First-principles data

With rev-vdW-DF2, we obtain for a 2D sheet of S$_3$SiZn a mean density of states in a window of roughly ±0.2 eV centred on E$_F$ of 0.226 states/eV per atom.
With LDA, we obtain for intermetallic AgAl$_2$Au in Cmmm a mean density of states in a window of roughly ±0.2 eV centred on E$_F$ of 0.283 states/eV per atom and a Fermi-surface average of v$_F$ of 8.667 10⁵ m/s.
With vdW-DF-cx, we obtain for intermetallic PtCuAl$_4$ in P4/mmm (remark: doubtful: the k-mesh, or the interpolation on it, may be too coarse) a mean density of states in a window of roughly ±0.2 eV centred on E$_F$ of 0.362 states/eV per atom.
With TPSS, we obtain for hafnium vanadium oxide (HfVO$_4$) in P4/mmm a mean density of states in a window of roughly ±0.2 eV centred on E$_F$ of 0.270 states/eV per atom, a degree of spin polarisation around E$_F$ of 99.89 % and a maximum atom-resolved spin moment of 1.055 Bohr magnetons.
Calculations on Pt3Zn5 in Pmm2 (+0.75% biaxial strain in the (001) plane) with PBE yield a mean density of states in a window of roughly ±0.2 eV centred on E$_F$ of 0.335 states/eV per atom, a strain energy of 0.911 meV atom⁻¹ and an avg. in-plane stress (+ = tension) of 1.513 GPa.
With LDA (VWN), we obtain for rock-salt scandium(III) nitride a mean density of states in a window of roughly ±0.2 eV centred on E$_F$ of 0.032 states/eV per atom.
As measured, HfN (Fm-3m) has a shear modulus of 174 GPa (rock salt), a Young's modulus of 530 GPa (fcc), a C11 of 679 GPa (295 K, neutron scattering) and a C12 of 119 GPa (295 K, neutron scattering). With PBE, we obtain for rock-salt HfN in Fm-3m a mean density of states in a window of roughly ±0.2 eV centred on E$_F$ of 0.312 states/eV per atom, a Fermi-surface average of v$_F$ of 10.65 10⁵ m/s, a G$_{Hill}$ of 157.4 GPa, a VRH Young's modulus of 395.5 GPa, an elastic stiffness coefficient c$_{11}$ of 587.2 GPa and an elastic stiffness coefficient c$_{12}$ of 111.6 GPa.
With r²SCAN, we obtain for AlAs$_2$Ga$_3$N$_2$ in Cmm2 (+2% isotropic strain within the (001) plane) (remark: doubtful) a mean density of states in a window of roughly ±0.2 eV centred on E$_F$ of 0.057 states/eV per atom.
With r²SCAN, we obtain for CSiW$_2$ in R$\bar{3}$m a mean density of states in a window of roughly ±0.2 eV centred on E$_F$ of 0.515 states/eV per atom and a Fermi-surface average of v$_F$ of 5.261 10⁵ m/s.
Calculations on Pt$_3$SSe$_4$Te in Cm with r²SCAN yield a mean density of states in a window of roughly ±0.2 eV centred on E$_F$ of 0.131 states/eV per atom.
With PBEsol, we obtain for molybdenum zirconium nitride (MoZrN$_2$) in Pnnm a mean density of states in a window of roughly ±0.2 eV centred on E$_F$ of 0.461 states/eV per atom.
Calculations on AsCuF$_4$ in Cmmm (P = 8 GPa) with WC yield a mean density of states in a window of roughly ±0.2 eV centred on E$_F$ of 0.439 states/eV per atom, a degree of spin polarisation around E$_F$ of -61.51 % and a maximum atom-resolved spin moment of 0.171 Bohr magnetons.
Calculations on Ag3Pt in Pm-3m (+2.25% biaxial strain in the (001) plane) with PW91 (remark: doubtful) yield a mean density of states in a window of roughly ±0.2 eV centred on E$_F$ of 0.268 states/eV per atom.
Calculations on GeSi4C in P3m1 with r²SCAN yield a mean density of states in a window of roughly ±0.2 eV centred on E$_F$ of 0.066 states/eV per atom.
When GeMnRu2 (Fm-3m) is measured, the ordered moment is 3.8 μB (for Mn, neutron diffraction). With PBE, we obtain for L21 GeMnRu$_2$ a mean density of states in a window of roughly ±0.2 eV centred on E$_F$ of 0.641 states/eV per atom, a Fermi-surface average of v$_F$ of 2.911 10⁵ m/s, a degree of spin polarisation around E$_F$ of 92.83 % and a maximum atom-resolved spin moment of 2.978 Bohr magnetons.
With PW91, we obtain for tungsten hemicarbide (W$_2$C) in P$\bar{3}$1m a mean density of states in a window of roughly ±0.2 eV centred on E$_F$ of 0.576 states/eV per atom.
Calculations on omega-elemental tantalum with RPBE yield a mean density of states in a window of roughly ±0.2 eV centred on E$_F$ of 1.109 states/eV per atom and a Fermi-surface average of v$_F$ of 4.334 10⁵ m/s.
Calculations on tantalum vanadium titanium silicide (Ta$_2$VTiSi$_4$) in Pmm2 (under +6.75% shear between [010] and [001]) with r²SCAN yield a mean density of states in a window of roughly ±0.2 eV centred on E$_F$ of 0.433 states/eV per atom, a strain energy of 27.27 meV atom⁻¹ and a stress in shear of 8.476 GPa.
Calculations on PPbSbZn$_2$ in P4mm (P = 2 GPa) with revTPSS yield a mean density of states in a window of roughly ±0.2 eV centred on E$_F$ of 0.395 states/eV per atom.
Calculations on C$_3$Ge$_2$PbSi$_4$ in P3m1 with rVV10 yield a mean density of states in a window of roughly ±0.2 eV centred on E$_F$ of 0.169 states/eV per atom.
Calculations on manganese platinum cobalt boride (MnPt$_2$CoB$_2$) in Cm with LDA yield a mean density of states in a window of roughly ±0.2 eV centred on E$_F$ of 0.772 states/eV per atom, a degree of spin polarisation around E$_F$ of -21.12 % and a maximum atom-resolved spin moment of 2.568 Bohr magnetons.
Calculations on intermetallic LaMnAu$_2$ in P4/mmm with PBE yield a mean density of states in a window of roughly ±0.2 eV centred on E$_F$ of 0.648 states/eV per atom, a Fermi-surface average of v$_F$ of 4.425 10⁵ m/s, a degree of spin polarisation around E$_F$ of -22.24 % and a maximum atom-resolved spin moment of 3.950 Bohr magnetons.
With LDA, we obtain for AsB$_2$N in P3m1 a mean density of states in a window of roughly ±0.2 eV centred on E$_F$ of 0.048 states/eV per atom.
With LDA, we obtain for ClGeSbSn in Amm2 a mean density of states in a window of roughly ±0.2 eV centred on E$_F$ of 0.460 states/eV per atom and a Fermi-surface average of v$_F$ of 6.264 10⁵ m/s.